Simulation summary

| Crystal | observed | Method | Mean atomic volume [A^3/atom] |
|---|---|---|---|
| β-Li3Sb | volume = 17.75 Å³/atom (diffraction) | rev-vdW-DF2 | 17.7 |